Within HSE06, In2Ga2AsP3 in C2 is found to have a volume of 23 Å³ per atom. O8 Ti1 Zr3 in I-42m was studied in r²SCAN, where its volume equals 11 Å³ per atom. Within r²SCAN+rVV10, As1 Ta2 in Pnnm is found to have a volume of 17 Å³ per atom. Within r²SCAN, In3 S4 in I-43d is found to have a volume of 22 Å³ per atom. Experimentally, In3 S4 (Fd-3m) has a volume of 22.02 Å³/atom (diffraction). SiSF8 in R3 was studied in r²SCAN+rVV10, where its volume equals 21 Å³ per atom. Within r²SCAN, Ca2MgZn4ON4 in P21/m is found to have a volume of 12 Å³ per atom. Bi1 P1 in C2/m was studied in r²SCAN, where its volume equals 30 Å³ per atom. Within r²SCAN, TlNbO3 in Fd-3m is found to have a volume of 15 Å³ per atom. Cd2 In1 Sb1 Te2 in Pmn2<sub>1</sub> was studied in r²SCAN+rVV10, where its volume equals 35 Å³ per atom. Within r²SCAN+rVV10, Nb1 O2 in Cmmm is found to have a volume of 12 Å³ per atom. Experiment gives Nb1 O2 (I41/a) a volume of 11.72 Å³/atom (diffraction). Within r²SCAN, Be2 Ge1 N4 Si1 in P2<sub>1</sub> is found to have a volume of 9 Å³ per atom. Within r²SCAN+rVV10, O2 S3 Sc4 in P6<sub>3</sub>/mmc is found to have a volume of 15 Å³ per atom. Within r²SCAN, La8 Ni1 Rh5 in I-4 is found to have a volume of 26 Å³ per atom. As1 Cd1 Sb3 Zn1 in P2<sub>1</sub>/c was studied in r²SCAN, where its volume equals 31 Å³ per atom. Hf8 Li3 Mg1 N16 Zr4 in Fmm2 was studied in r²SCAN, where its volume equals 11 Å³ per atom. Within r²SCAN+rVV10, K1 Nb1 Te2 in P2<sub>1</sub>/m is found to have a volume of 28 Å³ per atom. Ag2 Be1 Se4 Si1 in Pmn2<sub>1</sub> was studied in r²SCAN, where its volume equals 22 Å³ per atom. Fe3 Rh1 in I4/mmm was studied in revTPSS, where its volume equals 12 Å³ per atom. Within r²SCAN+rVV10, Ag3BO3 in R32 is found to have a volume of 13 Å³ per atom. In the lab, Ag3BO3 (R32) shows a volume of 13.59 Å³/atom (diffraction). Bi1 O6 Rb2 Ta1 in Fm-3m was studied in HSE06, where its volume equals 14 Å³ per atom. Within r²SCAN, EuPd3Se4 in Pm-3n is found to have a volume of 22 Å³ per atom. Cr1 F3 K1 in Pnma was studied in HSE06, where its volume equals 15 Å³ per atom. In the lab, Cr1 F3 K1 (I4/mcm) shows a volume of 14.69 Å³/atom (diffraction). Within HSE06+D3, O2 Se1 in P4<sub>2</sub>/mbc is found to have a volume of 14 Å³ per atom. As measured, it has a volume of 14.65 Å³/atom (173 K, diffraction). Within LDA, Pd9 S8 in Fm-3m is found to have a volume of 18 Å³ per atom.